At the r2SCAN level, wurtzite GaSb (space group P63mc) (+1% biaxial strain in the (0001) plane) (remark: without LO-TO splitting) shows a highest-frequency Γ mode without LO–TO splitting of 223 cm-1. When unstrained GaSb (zinc blende, F-43m) is measured, the highest zone-centre phonon is 225.6 cm⁻¹ (Raman scattering).